Computed values

## trigonal InGa₂Al₃N₆ (P3m1)
DFT (r2SCAN) results
average volume per atom: 11.5 Å3/atom

## tetragonal MnIn (P4/mmm)
TM results
average volume per atom: 16.5 Å3/atom

## Zr2Sn2PtS10 (P-3m1), at 0.5 GPa
rVV10 results
average volume per atom: 22.2 Å3/atom

## hexagonal NbAu₂ (P6/mmm)
sX-LDA results
average volume per atom: 16.8 Å3/atom
expt.: volume = 16.69 Å³/atom (diffraction)